| formula | space group | case | theory | remark | result | experiment |
|---|---|---|---|---|---|---|
| 3C-silicon carbide | - | - | PET-OMat-S (machine-learned potential) | - | G_Hill 185.5 GPa; VRH Young's modulus 430.2 GPa; elastic stiffness c11 384.2 GPa; elastic stiffness c12 124.1 GPa; elastic stiffness c44 235.3 GPa; Poisson's ratio ν_H in the Hill approximation 0.160 | shear modulus 168.3 GPa (β, cubic), Young's modulus 448 GPa (3C), C11 395 GPa, C12 142 GPa (zinc blende (3C, beta), quoted earlier experiment), C44 256 GPa (zinc blende (3C, beta), quoted earlier experiment), Poisson's ratio 0.192 (β, ZnS type) |
| CSeZn3 | #47 | - | PBEsol | doubtful: it includes the strain energy of another functional's geometry | E_form 0.3 eV/atom | - |
| Cd6MgO7 | #12 | - | MACE-MPA-0 (machine-learned potential) | - | volume 13 Å3/atom | - |
| gallium niobate | #65 | - | PBE+rVV10L | doubtful: it includes the strain energy of another functional's geometry | E_form -2.4 eV/atom | - |
| AsCa2Cl | #156 | (0001)-plane biaxial strain: +3%, cell clamped out of plane | GW (G₀W₀@PBE) | - | calculated E_g 2.6 eV | - |
| In3Al3N5P | P3m1 | - | PET-OMAD-S (machine-learned potential) | - | volume 14 Å3/atom | - |
| SSeSn | #74 | - | PBE | - | lattice parameter along the a axis 7.533 Å; b 7.787 Å; length of lattice vector c 10.75 Å; theoretical density 4.841 g/cm3; mean nearest-neighbour distance 2.656 Å | - |
| La4HfZr2O12 | R-3 | +1% uniaxial strain along [11-20] | PBEsol | - | calculated lowest direct band-gap energy E_dir 3.989 eV | - |